First-principles data

Bi4SnTe7 (P-3m1), -1.5% biaxial strain in the (0001) plane; GFN1-xTB (tight binding); mean atomic volume: 29.2 Å³/atom
O5TaV (I4mm); DFT (PBE); mean atomic volume: 17.1 Å³/atom [experiment: O5TaV (Pnma): volume = 16.19 Å³/atom (diffraction)]
CuSe4Zr2 (Fd-3m), -0.5% biaxial strain in the (110) plane; PET-OMAD-S (machine-learned potential); mean atomic volume: 22.3 Å³/atom
Ag3W4 (Fmm2), -4.5% uniaxial strain along [001]; DFT (PBE); mean atomic volume: 16.4 Å³/atom
Al2InP3 (Pmm2), +2% uniaxial strain along [010]; MACE-MPA-0 (machine-learned potential); mean atomic volume: 22.7 Å³/atom
Au3RbSe2 (P-3m1), +1.2% biaxial strain in the (0001) plane; DFT (PBEsol); mean atomic volume: 28.1 Å³/atom [experiment: unstrained Au3RbSe2 (P-3m1): volume = 28.17 Å³/atom (diffraction)]
GePd2Si (Pmn21), -2% biaxial strain in the (010) plane; DFT (PBEsol); mean atomic volume: 14.9 Å³/atom
NaFeHf2O6 (Amm2); DFT (PBEsol) (remark: not the ground state); mean atomic volume: 13.4 Å³/atom
GeSi3 (P3m1), +2.4% biaxial strain in the (0001) plane; DFT (PBEsol); mean atomic volume: 21.4 Å³/atom
AuRbSe (Cmcm), +0.8% biaxial strain in the (100) plane; PW91; mean atomic volume: 34.1 Å³/atom [experiment: unstrained AuRbSe (Cmcm): volume = 31.76 Å³/atom (diffraction)]
B32 GaLi; DFT (r2SCAN); mean atomic volume: 15.0 Å³/atom [experiment: volume = 14.54 Å³/atom (diffraction)]
AuCu3-type Ga3Sc; PET-OMat-S (machine-learned potential); mean atomic volume: 17.5 Å³/atom [experiment: volume = 17.17 Å³/atom (diffraction)]